At the hybrid DFT (HSE06) level, Al2Se5 (space group I4/m) (+1% (001) biaxial strain, out-of-plane dimension fixed) shows a calculated band gap of 2.4 eV.
According to HSEsol+SOC, Ti3Pt (space group Pm-3n) (-2% biaxial strain in the (111) plane) has a calculated band gap of 0.0 eV. In the lab, unstrained Ti3Pt (A15, Pm-3n) shows a band gap of 0 eV (a metal, no gap).
According to HISS, MgPd5 (space group Cmmm) (-1.2% biaxial strain in the (001) plane) has a calculated band gap of 0.0 eV.
At the TPSSh level, CO2 (space group P42/mnm) (at 4 GPa) shows a calculated band gap of 8.0 eV.
At the hybrid DFT (HSE06) level, In3GaNP2As (space group Pm) shows a calculated band gap of 0.0 eV.
At the DSH level, Pb4GeTe5 (space group I4/mmm) shows a calculated band gap of 0.9 eV.
At the HSE12 level, CuMoO4-III (space group P-1) (-4.5% biaxial strain in the (010) plane) (remark: not the ground state) shows a calculated band gap of 3.6 eV.
According to BLYP, ordered Mg0.5Zn0.5O (space group P-4m2) has a calculated band gap of 2.0 eV. Measurements on Mg0.5Zn0.5O (alloy, P63mc) find a band gap of 4.5 eV (film).
At the hybrid DFT (HSE06) level, cubic barium metatitanate (space group Pm-3m) shows a calculated band gap of 3.3 eV. In experiments on it, the band gap is 3.41 eV (thermal gap from high-temperature equilibrium conductivity (above 600 C), conductivity minimum vs PO2).
According to hybrid DFT (HSE06), HfThCl8 (space group I-4m2) (+0.5% biaxial strain in the (110) plane) has a calculated band gap of 4.6 eV.
According to PBEsol+D3(BJ), KHg2AlS4 (space group I222) has a calculated band gap of 1.5 eV.
At the HSE06+D3 level, CNH6F (space group R3m) (+1.5% (0001) biaxial strain, out-of-plane dimension fixed) shows a calculated band gap of 7.9 eV.
According to B3LYP, ordered TiPdGe0.5Si0.5 (space group R3m) has a calculated band gap of 1.5 eV.
At the hybrid DFT (HSE06) level, Sc3S2 (space group R-3m) (+2.4% uniaxial strain along [0001], other dimensions held) shows a calculated band gap of 0.0 eV.
According to TASK, MgWRh2 (space group P4/mmm) (+4.5% (100) biaxial strain) has a calculated band gap of 0.0 eV.
At the sX-LDA level, LiTiPdAl (space group F-43m) (on the lattice of LiZrPdAl) shows a calculated band gap of 0.3 eV.
According to DFT (r2SCAN), ordered CdI1.5Cl1.5 (space group C2) has a calculated band gap of 2.5 eV.
At the hybrid DFT (HSE06) level, MgBeGe2P4 (space group I-4) (+2% biaxial strain in the (110) plane, other dimensions held) shows a calculated band gap of 1.8 eV.
At the N12-SX level, ZnInAsTe (space group R3m) shows a calculated band gap of 1.0 eV.
At the HSE06+D3(BJ) level, ordered SiSbTe1.5Se1.5 (space group P1) shows a calculated band gap of 1.1 eV.
According to r²SCAN+SOC, Ti4C5 (space group I4/m) has a calculated band gap of 0.0 eV.
According to DFT (PBEsol), ScInGaN3 (space group P3m1) (at 3 GPa) has a calculated band gap of 1.6 eV.
According to DD-r²SCANH, Li2GeMoN4 (space group I-4) has a calculated band gap of 3.3 eV.
At the DFT (PBEsol) level, Sn6SSe4Te (space group P3m1) shows a calculated band gap of 0.0 eV.
At the r²SCAN0 level, powellite (calcium molybdenum oxide) (uniaxial strain ∥ [110]: +3%, transverse dimensions constant) shows a calculated band gap of 6.1 eV. As measured, unstrained CaMoO4 (tetragonal scheelite, I41/a) has a band gap of 3.79 eV (powder, UV-vis diffuse reflectance).
At the HISS level, ordered Hf0.75Ti0.25Se1.25Te0.75 (space group P3m1) (at 4 GPa) shows a calculated band gap of 0.0 eV.
At the N12-SX level, HfSnO4 (space group Cmmm) (at 9 GPa) shows a calculated band gap of 4.7 eV.
According to r²SCANh, TeP2O6F2 (space group P-3) (+1% (0001) biaxial strain, out-of-plane dimension fixed) has a calculated band gap of 5.0 eV.
At the hybrid DFT (HSE06) level, Mg2Hf2Ti (space group I4/mmm) shows a calculated band gap of 0.0 eV.
According to hybrid DFT (HSE06), Mg2SnGe2O8 (space group C2/m) has a calculated band gap of 4.6 eV.
At the DFT (LDA) level, ZrSnO4 (space group Cmmm) (at 8 GPa) shows a calculated band gap of 2.3 eV.
According to hybrid DFT (HSE06), ordered Rb2PdAs1.5P0.5 (space group Pm) has a calculated band gap of 1.6 eV.